Task: estimate the revPBE result for In3Li in P63/mmc, No. 194.
Answer: volume 25.3 Å³ per atom

Q: What does LDA give for Ge8SSe7 in Pm, No. 6 (under biaxial strain of -1.2% in the (001) plane)?
A: The volume is 20.7 Å³ per atom.

Q: What does PET-OMat-S (machine-learned potential) give for GeN4Sn2 in Pm, No. 6?
A: The volume is 15.3 Å³ per atom.

Task: estimate the PET-OMAD-S (machine-learned potential) result for Ga2AlN3 in P3m1.
Answer: volume 11.1 Å³ per atom

Task: estimate the PBE+U result for BCdFeO4 in Pnma, No. 62.
Answer: volume 11.0 Å³ per atom

Task: estimate the SevenNet-l3i5 (machine-learned potential) result for Si5Sn7 in P3m1, No. 156 (+2.4% strain applied along the [11-20] axis).
Answer: volume 29.2 Å³ per atom

Q: What does PET-OMAD-S (machine-learned potential) give for β-tin Si in I41/amd?
A: The volume is 15.0 Å³ per atom.
In experiments on Si (Fd-3m), the volume is 20.02 Å³/atom (298 K, diffraction).

Q: What does MACE-MPA-0 (machine-learned potential) give for NaLiCu2Se2 in P4mm?
A: The volume is 18.4 Å³ per atom.

Task: estimate the AM05 result for RbHgF3 in Pm-3m.
Answer: volume 19.1 Å³ per atom
When RbHgF3 (Pm-3m) is measured, the volume is 17.86 Å³/atom (diffraction).

Q: What does r2SCAN give for TiRuO3 in R3c (-3% biaxial strain in the (0001) plane)?
A: The volume is 10.0 Å³ per atom.

Task: estimate the EAM (force field) result for Al2Cu in I4/mmm, No. 139 (-2% strain applied along the [100] axis).
Answer: volume 13.3 Å³ per atom
In the lab, unstrained Al2Cu (I4/mcm) shows a volume of 14.96 Å³/atom (diffraction).

Task: estimate the PBE result for MoW2O9 in Cmmm.
Answer: volume 15.3 Å³ per atom

Task: estimate the PET-OMat-S (machine-learned potential) result for Ti2TaNb3N6 in Cm (-2.4% biaxial strain in the (100) plane).
Answer: volume 10.3 Å³ per atom

Task: estimate the LDA result for C5W6 in C2/m, No. 12.
Answer: volume 10.7 Å³ per atom

Task: estimate the MEAM (force field) result for PdNi3 in C2/m (+0.8% uniaxial strain along [001]).
Answer: volume 12.1 Å³ per atom

Q: What does revPBE give for SeSn2Te in R-3m, No. 166?
A: The volume is 30.8 Å³ per atom.

Task: estimate the PBE result for N2TaV in P-6, No. 174 (under biaxial strain of +1% in the (0001) plane).
Answer: volume 10.8 Å³ per atom

Task: estimate the r2SCAN+rVV10 result for S3Ti in P21/m, No. 11.
Answer: volume 18.6 Å³ per atom
Experimentally, S3Ti (P21/m) has a volume of 18.12 Å³/atom (293 K, diffraction).

Q: What does PBE+U give for Al2BaHfO6 in R32, No. 155?
A: The volume is 11.1 Å³ per atom.

Q: What does PBE give for HfZr3O8 in Amm2 (-3% uniaxial strain along [001])?
A: The volume is 11.2 Å³ per atom.

Q: What does PBE give for rock-salt NTi?
A: The volume is 9.6 Å³ per atom.
Measurements on it find a volume of 9.51 Å³/atom (diffraction).

Task: estimate the PET-OMat-S (machine-learned potential) result for CoK2O4Ti in Pmm2, No. 25 (pressure: 8 GPa).
Answer: volume 12.1 Å³ per atom

Q: What does PBE give for fluorite-type Cl2Sr in Fm-3m, No. 225?
A: The volume is 29.2 Å³ per atom.
Experiment gives Cl2Sr (Fm-3m) a volume of 28.30 Å³/atom (diffraction).

Task: estimate the r2SCAN+D3(BJ) result for TaSnPt2Te8 in P2/m.
Answer: volume 27.9 Å³ per atom